Computed values

Within r2SCAN, ordered TaW₀.₅Mo₀.₅P₂ (Pmm2) (uniaxial strain ∥ [100]: -1%) is found to have an atomic volume of 15.0 A^3/atom.
Within PBE, lithium nitride (P6/mmm) (ε_biax = +1% in the (0001) plane) is found to have an out-of-plane strain normal to (0001) of -0.100 %.
GePb₃C₃Sn (Pmm2) was studied in rSCAN, where its heat of formation equals 1.08 eV/atom.
GeCO₄ (P4/nbm) was studied in PBEsol (remark: doubtful), where its near-Fermi-level density of states (DOS, window half-width ≈ 0.4 eV) equals 0.387 states/eV per atom.
HfTaNb2C4 (P-6m2) (-1.5% uniaxial strain along [0001]) was studied in SevenNet-0 (machine-learned potential), where its E_strain equals 5.553 meV/atom and its uniaxial stress σ (positive in tension) equals -8.936 GPa.
intermetallic W₂Mo₅ (C2/m) (-1.5% [001] uniaxial strain, lateral dimensions fixed) was studied in SevenNet-l3i5 (machine-learned potential), where its E_strain equals 4.151 meV/atom and its uniaxial stress σ (positive in tension) equals -5.597 GPa.
Br₂Cl₃F₃ (Cm) (ε_biax = +0.75% in the (001) plane) was studied in HSE06@PBE, where its computed direct gap Eg,dir equals 3.165 eV.
rock-salt cesium bromide (ε_biax = -3% in the (001) plane) was studied in PBE, where its frequency of the lowest Γ-point optical mode (negative values denote imaginary frequencies) equals 54.52 cm^-1.
Within PBEsol, iron zinc oxide (Fe₅ZnO₈) (F-43m) is found to have a spin polarization near the Fermi level of -26.64 % and a largest atomic spin magnetic moment of 3.688 μB.
ordered Hg₀.₂₅Mg₀.₇₅S₀.₇₅Se₀.₂₅ (P3m1) was studied in PET-OMat-S+D3(BJ) (machine-learned potential), where its bulk modulus equals 55 GPa.
potassium chloride was studied in r2SCAN, where its atomic volume equals 31.1 A^3/atom. When it is measured, the volume is 31.08 Å³/atom (298 K, diffraction).
Sc₃BiSe₂Te₄ (R3m) was studied in r2SCAN+rVV10, where its computed energy gap equals 0.26 eV.